DFT results

1. zircon (ZrSiO4): r²SCAN+D4 static k value 12.2 [experiment: static permittivity = 12 (zircon, 293 K)]
2. Bi4O3(BO3)2 in P21/c: r²SCAN+D3 static k value 38.9
3. trirutile cobalt tantalate: BLYP static k value 40.5 [experiment: static permittivity = 29 (ceramic, at microwave frequency)]
4. MgTa2O6 in P42/mnm: B3LYP static k value 33.0 [experiment: static permittivity = 30.5 (powder, microwave dielectric measurement)]
5. rock-salt calcium sulfide: r²SCAN+rVV10 static k value 10.5 [experiment: static permittivity = 9.3]
6. sillenite-type Bi12GeO20: LDA static k value 31.6 [experiment: static permittivity = 38.7 (single crystal, 300 K, clamped (constant strain))]
7. TlCl (thallium chloride) in Pm-3m: r²SCAN+rVV10 static k value 38.6 [experiment: static permittivity = 31.9 (cubic, at 2 MHz)]
8. 6H-perovskite Ba3ZnSb2O9: HSE06 static k value 22.8 [experiment: static permittivity = 13 (ceramic, at 7.7 GHz)]
9. tetragonal rutile tin dioxide: r²SCAN+rVV10 static k value 11.1 [experiment: static permittivity = 9 (ceramic)]
10. BaGd2CuO5 (Gd211) in Pnma: HSEsol static k value 18.9 [experiment: static permittivity = 16 (at 11.05 GHz)]
11. altaite (lead telluride): PBE static k value 521.0 [experiment: static permittivity = 412 (rock salt, 300 K)]
12. olivine lithium magnesium phosphate: PBE0 static k value 7.5 [experiment: static permittivity = 6.4 (ceramic, sintered at 950 °C)]
13. BaY2ZnO5 in Pnma: PBE+D3 static k value 21.2 [experiment: static permittivity = 15.4 (ceramic, microwave frequency)]
14. orthorhombic CuGeO3 in Pmma: r²SCAN+D4, with HSE06's ε∞ static k value 6.7
15. rock-salt rubidium iodide in Fm-3m: PBE+D3 static k value 5.1 [experiment: static permittivity = 4.55 (4.2 K)]
16. Li2B4O7 (lithium tetraborate) in I41cd: PBE0 static k value 5.5 [experiment: static permittivity = 9.5 (single crystal, (110) cut, <001> propagation SAW substrate)]